Calculated properties

Within r2SCAN+rVV10, alpha-PbO2-type SnO2 (space group Pbcn) is found to have a bulk modulus of 204 GPa. When SnO2 (Pbcn) is measured, the bulk modulus is 208 GPa (powder, X-ray diffraction in a diamond anvil cell).